First-principles data

strontium hafnate (SrHfO3) in Pnma, orthorhombic; vdW-DF3-opt2; computed Eg: 4.21 eV [expt.: SrHfO3 (Pnma): band gap 6.1 eV (film, spectroscopic ellipsometry)]
CdGe2Na2S6 in Cc, monoclinic; B3LYP; V/N: 26.4 Å3/atom [expt.: volume 23.99 Å³/atom (296 K, diffraction)]
GdIn3 in Pm-3m, cubic; PBE0; E_form: -0.51 eV per atom
B2 cesium iodide; AM05; a: 4.618 Å [expt.: a = 4.56 Å (CsCl type (B2), 298 K)]
rock-salt silver bromide in Fm-3m, cubic; B3LYP; computed Eg: 2.33 eV [expt.: band gap 2.5 eV (powder, UV-vis diffuse reflectance)]
RhPb in P6/mmm; LAK; a: 5.852 Å; c: 4.587 Å [expt.: a = 5.678, c = 4.428 Å (diffraction)]
chalcopyrite CdSnP2 in I-42d; optB88-vdW; V/N: 26.1 Å3/atom
Cr in Im-3m; AM05; a: 2.811 Å [expt.: a = 2.88 Å]
alpha-AlCe3; revTPSS; E_form: -0.13 eV per atom [expt.: formation enthalpy -22 kcal/mol (298 K)]
Na2WO4 in Fd-3m; optB86b-vdW; a: 9.132 Å [expt.: a = 9.122 Å (cubic spinel, ceramic, 300 K, powder XRD)]
MoBr3 in Pmmn; PBE0; a: 6.261 Å; length of lattice vector b: 12.833 Å; c: 7.459 Å [expt.: a = 6.06, b = 11.423, c = 6.595 Å (diffraction, on the paper's own axes)]
rutile-type nickel(II) fluoride; B3LYP; K0: 113 GPa [expt.: bulk modulus 119 GPa]
Pb3Zr5 in P63/mcm, hexagonal; MS2; V/N: 23.2 Å3/atom [expt.: volume 23.04 Å³/atom (diffraction)]
CsGeSe4Sm in P212121, orthorhombic; r2SCAN+rVV10; a: 6.713 Å; length of lattice vector b: 7.075 Å; c: 18.255 Å [expt.: a = 6.707, b = 7.067, c = 18.334 Å (298 K, diffraction, on the paper's own axes)]
spinel tin nitride in Fd-3m, cubic; r2SCAN0; orientation-averaged shear modulus G: 120 GPa; polycrystalline elastic modulus E: 302 GPa; Poisson's ratio (polycrystalline average): 0.264; single-crystal elastic constant C11: 320 GPa; single-crystal elastic constant C12: 160 GPa; single-crystal elastic constant C13: 160 GPa [expt.: shear modulus 64 GPa (γ, spinel, nanoindentation)]
copper(I) nitride (Cu3N) in Pm-3m, cubic; LAK (remark: the highest polar mode's); zone-center TO phonon frequency: 632 cm-1
dolomite (calcium magnesium carbonate); PBE; computed Eg: 5.06 eV
skutterudite cobalt triarsenide in Im-3, cubic; r2SCAN+D3; a: 8.156 Å [expt.: a = 8.206 Å (skutterudite, 298 K)]
A15 Cr3Ga; B3LYP; E_form: -0.01 eV per atom [expt.: formation enthalpy -47.2 kJ/mol (powder, 298 K, direct synthesis calorimetry)]
ilmenite FeTiO3 in R-3; LAK; spin moment of iron: 3.59 μB [expt.: ordered moment 4 μB (ilmenite, for Fe)]
lead chromate (PbCrO4) in P21/c, monoclinic; r²SCAN; a: 6.799 Å; length of lattice vector b: 7.435 Å; c: 8.736 Å; interaxial angle β: 127.11 deg [expt.: b = 7.41, c = 6.779 Å (monazite-type monoclinic, 300 K, P21/n setting, powder XRD, on the paper's own axes)]
Sm4GaSbS9 in Aea2; BLYP; a: 13.980 Å; length of lattice vector b: 14.508 Å; c: 14.793 Å [expt.: a = 13.64, b = 13.983, c = 14.166 Å (293 K, diffraction, on the paper's own axes)]
zinc-blende gallium nitride; BEEF-vdW; computed Eg: 1.55 eV [expt.: band gap 3.23 eV (β, 300 K, direct)]
ZrSe3 in P21/m; B3LYP (remark: it relaxed far from the starting structure); E_form: -1.20 eV per atom